r2SCAN predicts that Pt2Al (Pmma) (ε_biax = -1% in the (100) plane) has a maximum first-shell Al–neighbour separation r_max of 2.988 angstrom and a strain perpendicular to the (100) plane of 0.950 %.
SOGGA gives Pt2In3 (P-3m1) (ε_[11-20] = -1%, uniaxial) a N(E) within ~0.2 eV of E_F of 0.249 states/eV per atom.
r2SCAN gives Cd3PCl3 (Pm) a cell volume per atom of 30.1 A^3/atom. As measured, Cd3PCl3 (P-3m1) has a volume of 25.71 Å³/atom (diffraction).
r2SCAN+rVV10 predicts that W2N3I3 (Pm) has a cell volume per atom of 23.7 A^3/atom.
HSE06 predicts that SrYMg4Pd2 (Amm2) has a calculated energy gap of 0.00 eV.
HSE06 predicts that Sn2ZrS4Te2 (P-3m1) has a N(E) within ~0.2 eV of E_F of 0.175 states/eV per atom.
PBEsol predicts that SrN6 (P21/m) has a mean Sr-site bond distance (CN = 9) of 2.748 angstrom.
OFR2 gives antiperovskite Ca3SnO (Pm-3m) (+0.75% biaxial strain in the (110) plane) an E(ε) − E(0) of 0.655 meV atom⁻¹ and a mean biaxial stress (tension positive) of 1.097 GPa.
PBEsol gives Pd4AgCuAl2 (R-3m) a cell volume per atom of 14.1 A^3/atom.
PBEsol predicts that Mn2Rh3As (P-3m1) has an enthalpy of formation of -0.20 eV atom⁻¹.
PET-OMat-S (machine-learned potential) predicts that Hf3Te2Se (R32) has a K_0 of 117 GPa.
PBEsol+DMFT gives bronze-phase titanium(IV) oxide (+6.75% [001]/[010] shear strain) a long-time d-shell moment in the paramagnet (maximum over sites) of 0.028 Bohr magnetons and a maximum instantaneous local moment of a d shell of 1.175 Bohr magnetons.
PBEsol+D3 gives CdS (cadmium(II) sulfide) (P63mc) a cell volume per atom of 24.0 A^3/atom. When CdS (F-43m) is measured, the volume is 24.81 Å³/atom (diffraction).
HSE06 predicts that YGaO3 (Pm-3m) has a cell volume per atom of 10.9 A^3/atom.
PBEsol gives Fe9Al3O2 (P-3m1) a N(E) within ~0.4 eV of E_F of 1.104 states/eV per atom, a spin polarization near the Fermi level of -34.74 % and a maximum atom-resolved spin moment of 1.968 Bohr magnetons.
PET-OMat-S+D3(BJ) (machine-learned potential) gives Zn6S5Te (C2) a cell volume per atom of 20.7 A^3/atom.
PBEsol gives Co3Fe2Ni2 (Imm2) (at 15 GPa) an a-axis length of 2.392 angstrom, a lattice constant b of 3.406 angstrom, a unit-cell parameter c of 16.85 angstrom, a volumetric mass density of 9.818 g/cm³, a mean nearest-neighbour distance of 2.386 angstrom and a mean Co-site bond distance (CN = 12) of 2.402 angstrom.
PBEsol predicts that ScMnNS (P4/mmm) has a net magnetization of 0.91 μB/atom.
mBJ predicts that Ca3WO6 (tricalcium tungstate) (Fm-3m) (remark: doubtful) has a m_h* (harmonic average over directions) of 1.855 m0.
HLE17 predicts that Mg5ZnSe3Te3 (P3m1) (+1.5% biaxial strain in the (11-20) plane) has a m_h* (harmonic average over directions) of 0.604 m0.
OFR2 gives V3Nb3Ge2Si (P-62m) (at a pressure of 10 GPa) a N(E) within ~0.2 eV of E_F of 0.607 states/eV per atom, a spin polarization near the Fermi level of -33.67 % and a maximum atom-resolved spin moment of 1.067 Bohr magnetons.
LDA gives Ba4SSe3 (Cmmm) an enthalpy of formation of -2.10 eV atom⁻¹.
vdW-DF-C09 gives LiLa2TaO6 (P21/c) (remark: doubtful: it includes the strain energy of another functional's geometry) an enthalpy of formation of -3.43 eV atom⁻¹.
HSE06 gives SrNiO3 (Pm-3m) (remark: doubtful) a net magnetization of 0.00 μB/atom.